{"compound": "ZrHf2W", "space_group": "P4/mmm", "method": "vdW-DF-cx", "density of states within about 0.2 eV of the Fermi level [states/eV per atom]": 1.423, "mean Fermi velocity [10⁵ m/s]": 3.802}
{"compound": "NiCo2SiGe", "space_group": "P-6m2", "system": "at 12 GPa", "method": "revTPSS", "density of states within about 0.2 eV of the Fermi level [states/eV per atom]": 0.816}
{"compound": "ZrNbF6", "space_group": "Fm-3m", "system": "on the lattice of TiNbF6", "method": "r2SCAN meta-GGA", "remark": "doubtful: a missing or small moment may come from starting with too little spin, or none", "density of states within about 0.2 eV of the Fermi level [states/eV per atom]": 0.962}
{"compound": "Ta2ZrTiN4", "space_group": "Cmmm", "system": "on the lattice of Hf2ZrTiN4", "method": "LAK", "remark": "doubtful: the k-mesh, or the interpolation on it, may be too coarse", "density of states within about 0.2 eV of the Fermi level [states/eV per atom]": 0.400}
{"compound": "TaNi2", "space_group": "Immm", "method": "DFT-LDA", "density of states within about 0.2 eV of the Fermi level [states/eV per atom]": 0.442, "mean Fermi velocity [10⁵ m/s]": 4.164}
{"compound": "La2PTe", "space_group": "P4/mmm", "system": "on the lattice of La2AsTe", "method": "GGA-PBEsol", "density of states within about 0.2 eV of the Fermi level [states/eV per atom]": 0.408, "mean Fermi velocity [10⁵ m/s]": 6.396, "Drude plasma energy (mean over directions) [eV]": 3.967, "Drude plasma energy (in the basal plane) [eV]": 4.003, "Drude plasma energy (along c) [eV]": 3.894, "resistivity times mean free path, ρλ (mean over directions) [10⁻¹⁶ Ω m²]": 21.13}
{"compound": "Pt7Ag", "space_group": "Fm-3m", "method": "PBEsol+SOC", "remark": "doubtful", "density of states within about 0.2 eV of the Fermi level [states/eV per atom]": 1.244}
{"compound": "ZrTiCo2Cu2In2", "space_group": "P-4m2", "system": "+1.6% biaxial strain in the (110) plane, other dimensions held", "method": "r²SCAN+SOC", "density of states within about 0.2 eV of the Fermi level [states/eV per atom]": 0.903, "energy relative to the unstrained cell [meV/atom]": 7.402, "mean in-plane stress, positive in tension [GPa]": 4.806}
{"compound": "WCo3Al2", "space_group": "P4/mmm", "system": "-0.75% biaxial strain in the (001) plane", "method": "r²SCAN+rVV10", "density of states within about 0.2 eV of the Fermi level [states/eV per atom]": 0.379, "energy relative to the unstrained cell [meV/atom]": 1.825, "mean in-plane stress, positive in tension [GPa]": -3.352}
{"compound": "BaAlAgGe2", "space_group": "I-4m2", "system": "on the lattice of BaMgAgGe2", "method": "r²SCAN+D3(BJ)", "density of states within about 0.2 eV of the Fermi level [states/eV per atom]": 0.352}
{"compound": "TaCo2B2", "space_group": "I4/mmm", "system": "-2.25% biaxial strain in the (110) plane, other dimensions held", "method": "HSE03", "density of states within about 0.2 eV of the Fermi level [states/eV per atom]": 0.341, "energy relative to the unstrained cell [meV/atom]": 25.58, "mean in-plane stress, positive in tension [GPa]": -20.49}
{"compound": "BaMnP", "space_group": "P4/nmm", "method": "PBEsol+SOC", "density of states within about 0.2 eV of the Fermi level [states/eV per atom]": 0.674, "largest spin moment on one atom [μB]": 1.554, "largest orbital moment on one atom, in size [μB]": 0.025}
{"compound": "TaAl3 (tantalum trialuminide)", "space_group": "P4/mmm", "method": "OFR2", "density of states within about 0.2 eV of the Fermi level [states/eV per atom]": 0.392, "mean Fermi velocity [10⁵ m/s]": 6.186}
{"compound": "Pd", "space_group": "R-3m", "method": "HSE06 hybrid DFT", "density of states within about 0.2 eV of the Fermi level [states/eV per atom]": 1.624}
{"compound": "ZrTiSn", "space_group": "P4/nmm", "method": "HISS", "density of states within about 0.2 eV of the Fermi level [states/eV per atom]": 0.654}
{"compound": "Sc6Ga2O", "space_group": "Fm-3m", "method": "SCAN+rVV10", "remark": "doubtful: the average over energy may be far from the value at the Fermi level itself, and can even change the other way", "density of states within about 0.2 eV of the Fermi level [states/eV per atom]": 1.029}
{"compound": "CaCoRuGe2", "space_group": "I-4m2", "method": "DFT-LDA", "density of states within about 0.2 eV of the Fermi level [states/eV per atom]": 0.571}
{"compound": "Zr3SnH", "space_group": "Pm-3m", "system": "on the lattice of Ti3SnH", "method": "r²SCAN+SOC", "density of states within about 0.2 eV of the Fermi level [states/eV per atom]": 0.899}
{"compound": "Zr2AuP", "space_group": "Amm2", "method": "GGA-PBEsol", "density of states within about 0.2 eV of the Fermi level [states/eV per atom]": 0.694, "mean Fermi velocity [10⁵ m/s]": 3.372, "shear modulus (Hill average) [GPa]": 60.19, "Young's modulus (Hill average) [GPa]": 160.0, "Drude plasma energy (mean over directions) [eV]": 3.817, "resistivity times mean free path, ρλ (mean over directions) [10⁻¹⁶ Ω m²]": 14.12}
{"compound": "Mo2IrSi3", "space_group": "P4/mmm", "method": "DFT-LDA", "density of states within about 0.2 eV of the Fermi level [states/eV per atom]": 0.596}
{"compound": "AlAgZn", "space_group": "P-6m2", "method": "WC", "density of states within about 0.2 eV of the Fermi level [states/eV per atom]": 0.397}
{"compound": "δ′-NbN", "space_group": "P63/mmc", "method": "WC", "density of states within about 0.2 eV of the Fermi level [states/eV per atom]": 0.208, "mean Fermi velocity [10⁵ m/s]": 4.433}
{"compound": "MgScGa2", "space_group": "P4/mmm", "method": "r2SCAN meta-GGA", "density of states within about 0.2 eV of the Fermi level [states/eV per atom]": 0.276, "Drude plasma energy (mean over directions) [eV]": 5.490, "Drude plasma energy (in the basal plane) [eV]": 5.445, "Drude plasma energy (along c) [eV]": 5.580, "resistivity times mean free path, ρλ (mean over directions) [10⁻¹⁶ Ω m²]": 14.74, "resistivity times mean free path, ρλ (in the basal plane) [10⁻¹⁶ Ω m²]": 15.38}
{"compound": "CaZnAg4", "space_group": "F-43m", "method": "WC", "density of states within about 0.2 eV of the Fermi level [states/eV per atom]": 0.506}
{"compound": "Ca4Pt", "space_group": "Pm-3m", "system": "on the lattice of Ca4Ni", "method": "LAK", "density of states within about 0.2 eV of the Fermi level [states/eV per atom]": 0.601}
{"compound": "cubic perovskite strontium ferrate(IV)", "space_group": "Pm-3m", "method": "GGA-PBEsol", "density of states within about 0.2 eV of the Fermi level [states/eV per atom]": 0.220, "spin polarisation near the Fermi level [%]": -30.81, "largest spin moment on one atom [μB]": 2.713, "measured": "ordered moment = 2.96 μB (cubic perovskite, single crystal, for Fe, 2 K, single-crystal neutron diffraction)"}
{"compound": "CdSnSTe", "space_group": "Pmm2", "method": "GGA-PBEsol", "density of states within about 0.2 eV of the Fermi level [states/eV per atom]": 0.087, "shear modulus (Hill average) [GPa]": 20.21, "Young's modulus (Hill average) [GPa]": 51.41, "Poisson's ratio (Hill average)": 0.272, "longitudinal speed of sound in a polycrystal [km/s]": 3.279, "transverse speed of sound in a polycrystal [km/s]": 1.835}
{"compound": "Mg2ScAu", "space_group": "F-43m", "method": "HSE06 hybrid DFT", "density of states within about 0.2 eV of the Fermi level [states/eV per atom]": 0.403, "mean Fermi velocity [10⁵ m/s]": 4.871, "shear modulus (Hill average) [GPa]": 38.35, "Young's modulus (Hill average) [GPa]": 97.54, "elastic constant C11 [GPa]": 93.51, "elastic constant C12 [GPa]": 60.04}
{"compound": "HfB (hafnium monoboride)", "space_group": "Cmcm", "system": "on the lattice of NbB", "method": "GGA-PBEsol", "density of states within about 0.2 eV of the Fermi level [states/eV per atom]": 0.593, "mean Fermi velocity [10⁵ m/s]": 4.213, "Drude plasma energy (mean over directions) [eV]": 5.667, "resistivity times mean free path, ρλ (mean over directions) [10⁻¹⁶ Ω m²]": 8.038}
{"compound": "Zr2CO", "space_group": "R3m", "system": "on the lattice of Ti2CO", "method": "WC", "density of states within about 0.2 eV of the Fermi level [states/eV per atom]": 0.151, "mean Fermi velocity [10⁵ m/s]": 5.413}
{"compound": "CaMgZn2Al", "space_group": "I-4m2", "system": "+0.75% biaxial strain in the (001) plane", "method": "GGA-PBEsol", "density of states within about 0.2 eV of the Fermi level [states/eV per atom]": 0.491, "energy relative to the unstrained cell [meV/atom]": 0.585, "mean in-plane stress, positive in tension [GPa]": 0.588}
{"compound": "Ti3S3Se2Te", "space_group": "P3m1", "method": "HSE06 hybrid DFT", "density of states within about 0.2 eV of the Fermi level [states/eV per atom]": 0.194}